Task: estimate the PET-MAD-S 1.6 (machine-learned potential) result for AuPtBa2As2 (space group P-6m2, #187) ((11-20) biaxial strain, ε∥ = +1.5%, ε⊥ = 0).
Answer: strain energy per atom 4.840 meV atom⁻¹ and mean in-plane stress σ∥ (positive = tensile) 1.837 GPa

Q: What does DFT-LDA give for W3ReS2Se6 (space group Pm) (+1.5% biaxial strain in the (001) plane)?
A: The density of states N(E) averaged over approximately EF ± 0.4 eV is 0.221 states/eV per atom.

Experimentally, BiInO3 (Pnma) has a volume of 13.99 Å³/atom (diffraction).
Q: What does DFT (PBE) give for bismuth indate (space group Pnma, #62)?
A: The average volume per atom is 14 Å^3/atom.

Task: estimate the PBE+D3(BJ) result for chromium(II) iodide (space group P21, #4) (-1% [100] uniaxial strain) (remark: doubtful: the gap is so narrow that the bands may be inverted).
Answer: electron band mass 0.87 m₀

Q: What does DFT (PBE) give for InGaSe3 (space group R-3)?
A: The average volume per atom is 24 Å^3/atom.

Q: What does DFT (PBEsol) give for α-Ga2O3 (space group R-3c) (-1.2% uniaxial strain along [11-20])?
A: The strain energy per atom is 1.371 meV atom⁻¹ and the σ_uniaxial (tensile > 0) is -3.050 GPa.

Task: estimate the DFT (PBE) result for In3Cu7 (space group C2, #5) (+2% [010] uniaxial strain) (remark: doubtful).
Answer: σ_uniaxial (tensile > 0) 1.605 GPa

Task: estimate the DFT (r2SCAN) result for ZrIn2CaO6 (space group R32, #155).
Answer: average volume per atom 13 Å^3/atom

Measurements on AgCl (Fm-3m) find an electron mass of 0.3988 m_e (cyclotron resonance).
Q: What does r²SCAN+D3(BJ) give for chlorargyrite (silver chloride)?
A: The electron band mass is 0.28 m₀.

Q: What does DFT (r2SCAN) give for a freestanding sheet of hafnium diselenide?
A: The E_vac − E_VBM is 5.9 eV.

Task: estimate the TPSS result for Hg3SSeTe (space group P3m1).
Answer: ΔHf -0.1 eV atom⁻¹

Task: estimate the DFT (PBE) result for BaSrPb2O6 (space group P4/mmm) (remark: doubtful: it includes the strain energy of another functional's geometry).
Answer: ΔHf -1.6 eV atom⁻¹